First-principles data

| Formula | Symmetry | Case | lab value | Functional | Cell volume per atom [Å^3/atom] |
|---|---|---|---|---|---|
| PbCd2ZnSe4 | P1 | P1 order with 58% unlike pairs | - | HSE06 hybrid DFT | 28 |
| TiTa₂Mo intermetallic | F-43m, cubic | - | - | DFT (PBEsol) | 17 |
| C₃H₄I₂O₂ | P2₁/c, monoclinic | under 1 GPa pressure | C3H4I2O2 (P21/c) at ambient pressure: volume 16.35 Å³/atom (130 K, diffraction) | rVV10 | 15 |
| Ba2NiAs2 | I4/mmm | - | - | r2SCAN meta-GGA | 34 |
| Li3SeH | Pm-3m | - | - | r2SCAN meta-GGA | 12 |
| Ag₃Pd₅ intermetallic | Cm, monoclinic | - | - | r2SCAN meta-GGA | 16 |
| selenium (Se) | Pm-3m, cubic | - | Se (P21/c): volume 28.47 Å³/atom (173 K, diffraction) | vdW-DF3-opt1 | 22 |
| Zr6RuRh | I4/mmm | -1.2% biaxial strain in the (001) plane | - | r2SCAN meta-GGA | 20 |
| PdAg₂Cu₃Sn₆ intermetallic | P3m1, trigonal | uniaxially strained by +1% along [0001] | - | PET-OMAD-S (machine-learned potential) | 20 |
| Pd₄Au₅ intermetallic | C2/m, monoclinic | - | - | SCAN | 16 |
| Ru2PtAl4 | R-3m | - | - | LAK | 15 |
| lanthanum yttrium copper oxide La₂YCu₃O₆ | C2/m, monoclinic | ε_biax = +1.5% in the (001) plane | - | DFT (PBEsol) | 17 |
| tin ditelluride (SnTe₂) | P2₁/c, monoclinic | - | - | HSE06+D3 | 39 |
| tungsten sulfoselenide (WSeS) | C2/m, monoclinic | C2/m ordered phase, 65% dissimilar pairs | - | rev-vdW-DF2 | 19 |
| C₅H₃BrN₂Se₂ | P1, triclinic | under 4 GPa pressure | - | PET-MAD-S 1.6+D3(BJ) (machine-learned potential) | 12 |
| titanium cobalt germanide TiCo₄Ge₃ | I4/mmm, tetragonal | - | - | DFT (PBEsol) | 12 |